{"compound": "orthorhombic Ga4NP2As", "space_group": "Pmm2, No. 25", "method": "HSE06", "wavenumber of the lowest-lying optical phonon at the Brillouin zone centre (negative if imaginary) [cm⁻¹]": 79.06}
{"compound": "trigonal Cd2Zn2SSe3", "space_group": "P3m1, No. 156", "method": "N12-SX", "calculated band gap Eg [eV]": 1.9}
{"compound": "tetragonal Ga2AlAs3", "space_group": "I-4m2, No. 119", "system": "biaxially strained by +1% in the (001) plane", "method": "PET-OMAD-S (machine-learned potential)", "direction-averaged lattice contribution to the thermal conductivity at room temperature [W/m·K]": 25.22, "lattice thermal conductivity perpendicular to the c axis at room temperature [W/m·K]": 27.58, "Tr(κL)/3 at room temperature with zero isotopic mass variance [W/m·K]": 25.54}
{"compound": "stibnite-type bismuth(III) sulfide", "system": "+1.5% biaxial strain parallel to (100), zero out-of-plane strain", "method": "r2SCAN+D3(BJ)", "remark": "without LO-TO splitting", "ω_max(Γ) [cm⁻¹]": 305}
{"compound": "monoclinic RbNaCdO2", "space_group": "C2/m, No. 12", "method": "LDA", "calculated lowest direct band-gap energy E_dir [eV]": 1.132}
{"compound": "tetragonal InGa2AlSb4", "space_group": "P-42m, No. 111", "method": "DD-r2SCANH", "calculated band gap Eg [eV]": 0.8}
{"compound": "tetragonal ZrPt2Ag", "space_group": "I4/mmm, No. 139", "method": "PBEsol", "remark": "without LO-TO splitting", "ω_max(Γ) [cm⁻¹]": 202}
{"compound": "trigonal In2GaTe3", "space_group": "P-3m1, No. 164", "method": "PET-MAD-S 1.6 (machine-learned potential)", "arithmetic mean of the Voigt and Reuss shear moduli [GPa]": 19.05, "E_Hill [GPa]": 49.16, "C11 [GPa]": 62.90, "C12 [GPa]": 23.82, "C13 [GPa]": 29.21, "C33 [GPa]": 61.28}
{"compound": "monoclinic HgMnSSe", "space_group": "Cm, No. 8", "method": "HSE06", "remark": "not the ground state", "ρ [g/cm³]": 5.871, "mean nearest-neighbor separation [Å]": 2.523, "lattice parameter a [Å]": 15.41, "b-axis length [Å]": 4.203, "unit-cell parameter c [Å]": 7.222, "conventional unit cell angle β [degrees]": 117.6}
{"compound": "orthorhombic Ga2AlN2P", "space_group": "Imm2, No. 44", "method": "optB88-vdW", "remark": "doubtful: it includes the strain energy of another functional's geometry", "formation enthalpy [eV atom⁻¹]": -0.7}
{"compound": "Ru3Cu2Al5", "space_group": "P2/m", "method": "PBEsol", "remark": "doubtful", "DOS within ~0.2 eV of EF [states/eV per atom]": 0.291}
{"compound": "triclinic Si3GeO8", "space_group": "P1, No. 1", "method": "MACE-MPA-0 (machine-learned potential)", "enthalpy of mixing ΔH_mix from the C2 end members GeO2 and SiO2 [meV atom⁻¹]": 5.327}
{"compound": "rhombohedral Au2AgZn4", "space_group": "R-3m, No. 166", "method": "r²SCAN", "DOS within ~0.2 eV of EF [states/eV per atom]": 0.259}
{"compound": "hexagonal dipotassium diselenide", "space_group": "P6_3/mmc, No. 194", "method": "r2SCAN+D3(BJ)", "max. Γ phonon freq. (computed cell) [cm⁻¹]": 257.7}
{"compound": "tetragonal Y2AgAu3In2", "space_group": "P-4m2, No. 115", "method": "r2SCAN+rVV10", "DOS within ~0.4 eV of EF [states/eV per atom]": 0.370}
{"compound": "monoclinic PbCd4Te2Se3", "space_group": "Cm, No. 8", "method": "r²SCAN", "V/N [Å3/atom]": 33}
{"compound": "rock-salt ZrN", "space_group": "Fm-3m", "system": "+2.4% uniaxial strain along [001]", "method": "PBEsol", "DOS within ~0.2 eV of EF [states/eV per atom]": 0.333, "average electron speed at the Fermi level [10⁵ m/s]": 10.01, "orientationally averaged unscreened plasma frequency [eV]": 8.814, "basal-plane Drude plasma energy ħω_p [eV]": 8.910, "Drude ħω_p (c-axis component) [eV]": 8.617, "direction-averaged ρλ [10⁻¹⁶ Ω m²]": 6.651, "lab value": "ZrN (Fm-3m): plasma energy = 8.08 eV (film, Drude-Lorentz fit to a published dielectric function), plasma energy = 8.07 eV (film, 295 K, Drude-Lorentz fit to published optical spectra)"}
{"compound": "orthorhombic CaCrOSe", "space_group": "Pmn2_1, No. 31", "method": "SevenNet-l3i5 (machine-learned potential)", "remark": "doubtful: it relaxed to a cell whose proportions differ from the given one's by over 8%", "V/N [Å3/atom]": 21}
{"compound": "monoclinic Ca5VO6", "space_group": "C2/m, No. 12", "system": "ε_[010] = -2%, uniaxial", "method": "r²SCAN", "remark": "not the ground state; without LO-TO splitting", "ω_max(Γ) [cm⁻¹]": 499}
{"compound": "tetragonal RuAl7", "space_group": "P4/mmm, No. 123", "method": "r²SCAN", "V/N [Å3/atom]": 15}
{"compound": "orthorhombic CuBiZrS4", "space_group": "Imma, No. 74", "method": "HSE06", "calculated band gap Eg [eV]": 1.0}
{"compound": "In3Al4P7", "space_group": "R3m", "system": "+1.2% uniaxial strain along [1-100]", "method": "PBEsol", "wavenumber of the lowest-lying optical phonon at the Brillouin zone centre (negative if imaginary) [cm⁻¹]": 36.53, "average ε∞": 9.335, "polarization-averaged long-wavelength refractive index": 3.055}
{"compound": "Y4CS3", "space_group": "I4/mmm", "method": "PET-OMAD-S (machine-learned potential)", "V/N [Å3/atom]": 19}
{"compound": "Zr2AgAl3", "space_group": "R-3m", "method": "r2SCAN+SOC", "formation enthalpy [eV atom⁻¹]": -0.5}
{"compound": "tetragonal BaIrRhB2", "space_group": "I-4m2, No. 119", "method": "PBEsol", "calculated band gap Eg [eV]": 0.0}
{"compound": "In3AlP3Sb", "space_group": "Pmm2", "system": "+3% biaxial strain in the (100) plane", "method": "vdW-DF2", "wavenumber of the lowest-lying optical phonon at the Brillouin zone centre (negative if imaginary) [cm⁻¹]": 56.40}
{"compound": "orthorhombic BaSeI", "space_group": "Immm, No. 71", "method": "PBEsol", "elastic-constant Debye temperature TD [K]": 118.5}
{"compound": "rhombohedral CaGa2As2", "space_group": "R-3m, No. 166", "method": "LDA", "V/N [Å3/atom]": 22}
{"compound": "rhombohedral Lu3Sc3TaO12", "space_group": "R3, No. 146", "method": "HSE06", "enthalpy of mixing ΔH_mix from the R-3 end members Sc6TaO12 and Lu6TaO12 [meV atom⁻¹]": 13.52}
{"compound": "Cd2Hg2ZnSe5", "space_group": "R3m", "method": "r²SCAN", "wavenumber of the lowest-lying optical phonon at the Brillouin zone centre (negative if imaginary) [cm⁻¹]": 17.31}
{"compound": "Sn4Si3C", "space_group": "P3m1", "system": "+2.25% biaxial strain in the (0001) plane, other dimensions held", "method": "GFN1-xTB (tight binding)", "remark": "without LO-TO splitting", "ω_max(Γ) [cm⁻¹]": 538}
{"compound": "tetragonal V2MoAu", "space_group": "P4/mmm, No. 123", "method": "PET-OMAD-S (machine-learned potential)", "V/N [Å3/atom]": 14}